Crystal, Symmetry, Case, Method, Remark, Result, experiment
nickel boride (Ni4B3), Pnma, -, MS2, -, volume 8.2 Å³ per atom, volume 8.36 Å³/atom (diffraction)
Sr2V3O18Se5, Pnma, -, HSE06, -, volume 14.8 Å³ per atom, "volume 14.57 Å³/atom (293 K, diffraction)"
zircon VDyO4, -, -, revPBE, -, formation energy -2.91 eV per atom, -
ErCl3, C2/m, -, BEEF-vdW, -, formation energy -2.45 eV per atom, formation enthalpy -229.1 kcal/mol (298 K)
thallium bismuth sulfide (TlBiS2), R-3m, on the r2SCAN+rVV10 structure, HSE06, -, calculated band gap 0.85 eV, band gap 0.4 eV
perovskite NiKF3, -, -, RPBE, -, bulk modulus 62 GPa, bulk modulus 85.1 GPa (adiabatic)
Pb2V2O11Se2, P-1, -, PBE, -, formation energy -1.56 eV per atom, -
Heusler SnTiPd2, -, -, LAK, -, lattice constant a 6.531 Å, "a = 6.335 Å (cubic MnCu2Al-type full Heusler, 300 K, powder XRD)"
chalcopyrite-type ZnGeP2, -, on the r2SCAN structure, HSE06 with spin-orbit coupling, -, calculated band gap 1.87 eV, "band gap 2.0 eV (single crystal, absorption edge and electroreflectance)"
potassium silver vanadium sulfide (K2AgVS4), Fddd, on the r2SCAN+rVV10 structure, r²SCAN0, -, calculated band gap 3.21 eV, -
Th3P4-type Nd3Te4, -, -, rVV10, -, volume 32.1 Å³ per atom, volume 29.95 Å³/atom (diffraction)
GdVO4, I41/amd, -, revPBE+D3, in its own antiferromagnetic order, magnetic moment 0.00 μB per atom, -
orthorhombic BaI2, -, -, BEEF-vdW, -, lattice constant a 9.072 Å; lattice constant b 5.459 Å; lattice constant c 10.913 Å, "a = 8.922, b = 5.304, c = 10.695 Å (diffraction, on the paper's own axes)"
cubic BiAgCs2Cl6, -, -, HSE06, -, formation energy -1.45 eV per atom, -
AlB2-type ScB2, P6/mmm, -, BEEF-vdW, -, formation energy -0.85 eV per atom, "formation enthalpy -63.3 kcal/mol, or -0.915 eV/atom (298 K)"
α-NiS, P63/mmc, -, LDA, -, isotropic shear modulus 25.2 GPa; isotropic Young's modulus 72.1 GPa; isotropic Poisson's ratio 0.431; elastic constant C11 226 GPa; elastic constant C12 170 GPa; elastic constant C13 128 GPa, -
lanthanum cobalt germanide (LaCoGe3), I4mm, -, optB88-vdW, -, magnetic moment 0.00 μB per atom, -
rock-salt ZrC, Fm-3m, -, BLYP, -, isotropic shear modulus 152 GPa; isotropic Young's modulus 366 GPa; isotropic Poisson's ratio 0.206; elastic constant C11 413 GPa; elastic constant C12 104 GPa; elastic constant C13 104 GPa, "shear modulus 170 GPa (single crystal), Young's modulus 410 GPa (cubic), Poisson's ratio 0.196 (cubic, polycrystal, 293 K), C11 472 GPa (cubic, single crystal, 298 K), C12 98.7 GPa (rock salt, single crystal)"
GdPt2, Fd-3m, -, PBE, -, formation energy -1.09 eV per atom, "formation enthalpy -299.9 kJ/mol (powder, direct synthesis calorimetry)"
cerium nitride (CeN), Fm-3m, -, PBE, -, volume 16.1 Å³ per atom, volume 15.73 Å³/atom (diffraction)
gallium niobium sulfide (GaNb4S8), F-43m, -, PBEsol, -, formation energy -1.09 eV per atom, -
Tl2Hg3Te4, C2/c, -, revPBE, it relaxed far from the starting structure, volume 52.4 Å³ per atom, "volume 31.42 Å³/atom (293 K, diffraction)"
yttrium manganese oxide (YMnO3), P63cm, -, r²SCAN+D4, -, formation energy -3.08 eV per atom, -
CaGeO3 perovskite, Pnma, -, vdW-DF-cx, -, bulk modulus 181 GPa, "bulk modulus 194 GPa (orthorhombic perovskite, single crystal, high-pressure single-crystal X-ray diffraction)"